Calculations on a (110) slab of SnNiCuAg in F-43m, cubic (slab thickness = 6.5 Å) with DFT-PBEsol yield an E_surf of 1.14 J m-2. Calculations on the (110) surface of K6Cl5Br in P2/m (11.8 Å film) with PBE+D3 yield an ionization energy of 5.17 eV. Calculations on Ti substituting for Y in NaYF4 in R-3m (1 in 4) with DFT-PBE yield a total magnetization of the cell of 1 μ_B and a maximum site-projected spin moment of 0.712 μ_B. With SevenNet-0 (machine-learned potential), we obtain for FeAs4 in C2/c, monoclinic a formation energy of -0.17 eV atom⁻¹. Calculations on Sb substituting for Bi in BiPbAu4 in I-4m2, tetragonal ((001)-oriented, in-plane biaxial strain of -0.8%, 1 of 4 sites doped) with PET-OMat-S (machine-learned potential) yield a substitution energy E_sub of 0.26 eV. With DFT-PBE, we obtain for a neutral Zr monovacancy (4-fold site) in Zr3GeO8 in I-42m, tetragonal (supercell size: 24 atoms) (remark: doubtful) a maximum site-projected spin moment of 0.641 μ_B. Calculations on a (110) slab of ScKRb2H6 in Fm-3m, cubic (slab thickness = 13.0 Å) with HSE03 yield a theoretical E_g of 3.72 eV. Calculations on CuCo in R-3m, rhombohedral with EAM (force field) (remark: without LO-TO splitting) yield a maximum zone-center phonon frequency (no LO-TO splitting) of 300 cm⁻¹. With DFT-PBEsol, we obtain for a (11-20) film of ordered In0.5Ga0.5N (≈8-Å-thick layer with the outermost In substituted by Sb, indices in the ordered crystal's lattice basis) an avg. NN distance r_NN of 1.955 Å, a distance between the outermost atomic planes of 7.272 Å and a nearest-neighbour distance from a substitution site to the rest of the slab of 2.054 Å. Calculations on a (111) slab of cubic disilver oxide (slab thickness = 10.9 Å) with DFT-PBEsol yield a CBM depth below vacuum of 4.66 eV. Calculations on Al substituting for Ga in ordered In0.5Ga0.5 in Pm-3m, cubic (substituted fraction x = 1/16) with DFT-PBEsol yield a lattice parameter along the a axis of 3.529 Å, an avg. dopant–NN distance (8 neighbors) of 3.041 Å and a relative change in volume per atom of -0.140 %. Calculations on Al6AgAuLa2 in P4mm, tetragonal with DFT (r2SCAN) yield a D(E) averaged from about 0.4 eV below to about 0.4 eV above E_F of 0.257 states/eV per atom. With DFT-PBEsol, we obtain for In substituting for Ti in rock-salt titanium(III) nitride in Fm-3m, cubic (substituted fraction x = 1/16) a substitution energy E_sub of 6.10 eV. Calculations on a neutral Ta monovacancy in TaVC2 in R-3m, rhombohedral (supercell size: 28 atoms) with DFT-PBE yield an average displacement of first-nearest-neighbor atoms away from the defect site of 0.006 Å and a maximum displacement of a host atom from its unrelaxed position of 0.150 Å. With DFT-PBEsol, we obtain for MnCo3Pt2Ni2 in C2/m a volume per atom of 12.0 A^3/atom. With DFT-PBEsol, we obtain for ordered Mg0.5Zn0.5Te0.75Se0.25 in R3m, rhombohedral a bulk modulus B_0 of 44 GPa. With HSE06@PBE, we obtain for a sheet of tetragonal barium tin tetrafluoride (2 ML) a theoretical minimum direct energy gap of 4.346 eV. With DFT (r2SCAN), we obtain for a (110) slab of SnPdTh in F-43m, cubic (slab thickness = 7.1 Å) an avg. NN distance r_NN of 2.832 Å, a film thickness t from the outermost nuclear positions of 4.878 Å and a min. internuclear distance of 2.752 Å. Calculations on Sn2Ge2SeTe3 in Cm with PET-OMat-S (machine-learned potential) (remark: without LO-TO splitting) yield a maximum zone-center phonon frequency (no LO-TO splitting) of 160 cm⁻¹. With GFN1-xTB (tight binding), we obtain for Ti3NbO8 in Cmmm, orthorhombic a D(E) averaged from about 0.4 eV below to about 0.4 eV above E_F of 0.603 states/eV per atom. Calculations on a (111) film of Na2S (sodium monosulfide) (approximately 11 Å thick) with BLYP yield a CBM depth below vacuum of 0.83 eV. Calculations on ordered GaAs0.2Sb0.8 in R3m, rhombohedral with PET-OMAD-S (machine-learned potential) yield a formation energy of -0.14 eV atom⁻¹. With DFT (LDA), we obtain for gamma-copper monobromide a Hill shear modulus of 10.32 GPa, an aggregate Young's modulus Y (VRH) of 29.31 GPa, a C11 of 68.39 GPa, a C12 of 57.50 GPa, a C44 of 15.81 GPa and a ν_H of 0.420. In experiments on it, the C11 is 43.5 GPa, the C12 is 34.9 GPa and the C44 is 14.7 GPa. Calculations on ordered Ta0.5Nb0.5N in Amm2, orthorhombic with PW91 (remark: doubtful: it includes the strain energy of another functional's geometry) yield a formation energy of -1.15 eV atom⁻¹. With DFT-PBE, we obtain for a (110) slab of ordered Sc0.5Al0.5N in P4/mmm, tetragonal (slab thickness = 4.3 Å) a CBM depth below vacuum of 2.53 eV. Calculations on a sheet of BiSb5Se3Te6 in Cm, monoclinic (2 ML) with rVV10 yield an ionization energy of 5.12 eV. With DFT (r2SCAN), we obtain for a neutral N vacancy in TiNbCN in R3m (28-atom cell) a D(E) averaged from about 0.4 eV below to about 0.4 eV above E_F of 0.361 states/eV per atom. Calculations on a (010) slab of SnInAg in Amm2, orthorhombic (slab thickness = 5.2 Å) with PET-OMAD-S (machine-learned potential) yield an E_surf of 0.63 J m-2. With PBE0@PBE, we obtain for ordered Bi2S1.5Se1.5 in C2/m, monoclinic a theoretical E_g of 1.26 eV. With hybrid DFT (HSE06), we obtain for a sheet of ordered NbMo0.5W0.5Se4 (remark: doubtful: the cells may differ in a second way, such as a distortion that only some of them made, so their differences needn't come from the stated change) a theoretical E_g of 0.35 eV. With DFT-PBEsol, we obtain for vacancy-ordered double perovskite cesium hexabromotellurate(IV) a crystal density of 4.516 g/cm^3, an avg. NN distance r_NN of 2.960 Å, a lattice parameter along the a axis of 10.87 Å and a mean nearest-neighbour (NN) separation for bromine of 2.708 Å. When it is measured, a = 10.888 Å. Calculations on Ge substituting for Si in tetragonal tungsten silicide in I4/mmm, tetragonal (substituted fraction x = 1/18) with DFT-PBEsol yield a lattice parameter along the a axis of 3.209 Å, a cell length c of 7.834 Å, an avg. dopant–NN distance (10 neighbors) of 2.638 Å and a relative change in volume per atom of 0.649 %.